DFT results

barium monosilicide in Cmcm, #63, +1.5% biaxial strain in the (001) plane by DFT (PBEsol) -> cell length a 5.055 angstrom, b-axis length 12.14 angstrom, lattice parameter c 4.064 angstrom, crystal density 4.405 g/cc, average nearest-neighbour interatomic distance 2.930 angstrom, minimum first-shell distance around Ba 3.392 angstrom; vs measured: BaSi (Cmcm): a = 5.028, b = 11.929, c = 4.131 Å (diffraction, on the paper's own axes); unstrained BaSi (Cmcm): density 4.433 g/cm³ (X-ray)